Simulation summary

| compound | space group | system | theory | result | measured |
|---|---|---|---|---|---|
| MnCo2Al2Ga2 | P4mm | 1 + 1 superlattice | PET-OMat-S (machine-learned potential) | GH 70.32 GPa; isotropic Young's modulus in the Voigt–Reuss–Hill (VRH) scheme 179.7 GPa; maximum phonon frequency at Γ (simulation cell) 377.7 cm^-1; Poisson's ratio νH in the Hill approximation 0.278; isotropic aggregate VP 5.941 km/s; isotropic aggregate VS 3.297 km/s | - |
| Ta3Ni2 | I4/mmm | - | PET-OMat-S (machine-learned potential) | GH 42.69 GPa; isotropic Young's modulus in the Voigt–Reuss–Hill (VRH) scheme 119.3 GPa; elastic stiffness coefficient c11 223.9 GPa; elastic stiffness coefficient c12 212.8 GPa; elastic stiffness coefficient c13 153.4 GPa; elastic stiffness coefficient c33 264.1 GPa | - |
| copper nickel oxide (CuNiO2) | P-4m2, tetragonal | (2+2) SL | MACE-MPA-0 (machine-learned potential) | GH 32.65 GPa; isotropic Young's modulus in the Voigt–Reuss–Hill (VRH) scheme 89.12 GPa; Poisson's ratio νH in the Hill approximation 0.365 | - |
| SrY2Se2S2 | P2/m | 1 + 1 superlattice | PET-MAD-S 1.6+D3(BJ) (machine-learned potential) | GH 31.04 GPa; isotropic Young's modulus in the Voigt–Reuss–Hill (VRH) scheme 75.85 GPa; maximum phonon frequency at Γ (simulation cell) 278.2 cm^-1; Poisson's ratio νH in the Hill approximation 0.222; isotropic aggregate VP 4.618 km/s; isotropic aggregate VS 2.761 km/s | - |
| AgGaSSe | P-4m2, tetragonal | (2+2) SL | GGA-PBEsol | GH 19.95 GPa; isotropic Young's modulus in the Voigt–Reuss–Hill (VRH) scheme 54.34 GPa; elastic stiffness coefficient c11 97.90 GPa; elastic stiffness coefficient c12 36.62 GPa; elastic stiffness coefficient c13 58.01 GPa; elastic stiffness coefficient c33 93.49 GPa | - |
| MnPd2Pt2Ni3 | P4/nmm | 2 + 2 superlattice | PET-OMat-S (machine-learned potential) | GH 70.17 GPa; isotropic Young's modulus in the Voigt–Reuss–Hill (VRH) scheme 183.1 GPa; Poisson's ratio νH in the Hill approximation 0.305; isotropic aggregate VP 4.427 km/s; isotropic aggregate VS 2.346 km/s; θD from elastic constants 327.2 K | - |
| TaNbB3 | Amm2 | 1 + 1 superlattice | PET-OMat-S (machine-learned potential) | GH 203.6 GPa; isotropic Young's modulus in the Voigt–Reuss–Hill (VRH) scheme 490.0 GPa; maximum phonon frequency at Γ (simulation cell) 770.5 cm^-1; Poisson's ratio νH in the Hill approximation 0.204; isotropic aggregate VP 7.384 km/s; isotropic aggregate VS 4.505 km/s | - |
| W-Ni compound WNi4 | Immm, orthorhombic | - | MACE-MPA-0 (machine-learned potential) | GH 87.86 GPa; isotropic Young's modulus in the Voigt–Reuss–Hill (VRH) scheme 231.8 GPa; maximum phonon frequency at Γ (simulation cell) 219.7 cm^-1; Poisson's ratio νH in the Hill approximation 0.319; isotropic aggregate VP 5.320 km/s; isotropic aggregate VS 2.741 km/s | WNi4 (alloy, Fm-3m): Young's modulus 253 GPa (film, nanoindentation) |
| NbVRu4Zn2 | P4/mmm | 1 + 1 superlattice | PET-MAD-S 1.6 (machine-learned potential) | GH 83.15 GPa; isotropic Young's modulus in the Voigt–Reuss–Hill (VRH) scheme 218.8 GPa; elastic stiffness coefficient c11 336.5 GPa; elastic stiffness coefficient c12 161.3 GPa; elastic stiffness coefficient c13 119.8 GPa; elastic stiffness coefficient c33 311.6 GPa | - |
| titanium vanadium boride (TiVB2) | Pmc2_1, orthorhombic | (1+1) SL | MACE-MPA-0 (machine-learned potential) | GH 177.7 GPa; isotropic Young's modulus in the Voigt–Reuss–Hill (VRH) scheme 428.7 GPa; maximum phonon frequency at Γ (simulation cell) 654.5 cm^-1; Poisson's ratio νH in the Hill approximation 0.206; isotropic aggregate VP 9.677 km/s; isotropic aggregate VS 5.890 km/s | - |
| CaCoSn | P4/nmm | - | MACE-MPA-0 (machine-learned potential) | GH 25.21 GPa; isotropic Young's modulus in the Voigt–Reuss–Hill (VRH) scheme 63.68 GPa; elastic stiffness coefficient c11 88.10 GPa; elastic stiffness coefficient c12 24.77 GPa; elastic stiffness coefficient c13 26.48 GPa; elastic stiffness coefficient c33 72.33 GPa | - |
| Pd2CuNiIn4Bi2 | P3m1 | 1 + 1 superlattice | MACE-MPA-0 (machine-learned potential) | GH 17.85 GPa; isotropic Young's modulus in the Voigt–Reuss–Hill (VRH) scheme 49.30 GPa; elastic stiffness coefficient c11 98.22 GPa; elastic stiffness coefficient c12 64.03 GPa; elastic stiffness coefficient c13 54.90 GPa; elastic stiffness coefficient c33 82.61 GPa | - |
| Pt-Cu compound Pt3Cu2 | R-3m, rhombohedral | - | MACE-MPA-0 (machine-learned potential) | GH 65.72 GPa; isotropic Young's modulus in the Voigt–Reuss–Hill (VRH) scheme 178.4 GPa; elastic stiffness coefficient c11 337.1 GPa; elastic stiffness coefficient c12 163.7 GPa; elastic stiffness coefficient c13 145.6 GPa; elastic stiffness coefficient c33 303.3 GPa | - |
| chromium cobalt nickel boride (Cr4CoNiB4) | Pmmm, orthorhombic | (1+1) SL | MACE-MPA-0 (machine-learned potential) | GH 181.8 GPa; isotropic Young's modulus in the Voigt–Reuss–Hill (VRH) scheme 451.9 GPa; Poisson's ratio νH in the Hill approximation 0.242; isotropic aggregate VP 8.712 km/s; isotropic aggregate VS 5.080 km/s; θD from elastic constants 815.9 K | - |
| Pd-Ga compound Pd2Ga3 | P-3m1, trigonal | - | PET-OMat-S (machine-learned potential) | GH 29.34 GPa; isotropic Young's modulus in the Voigt–Reuss–Hill (VRH) scheme 80.03 GPa; elastic stiffness coefficient c11 129.6 GPa; elastic stiffness coefficient c12 72.51 GPa; elastic stiffness coefficient c13 75.94 GPa; elastic stiffness coefficient c33 188.8 GPa | - |
| Mn-Ni-Pd-Cu compound MnNi2Pd2Cu3 | P4mm, tetragonal | (1+1) SL | PET-OMat-S (machine-learned potential) | GH 52.30 GPa; isotropic Young's modulus in the Voigt–Reuss–Hill (VRH) scheme 139.8 GPa; maximum phonon frequency at Γ (simulation cell) 251.9 cm^-1; Poisson's ratio νH in the Hill approximation 0.337; isotropic aggregate VP 4.737 km/s; isotropic aggregate VS 2.352 km/s | - |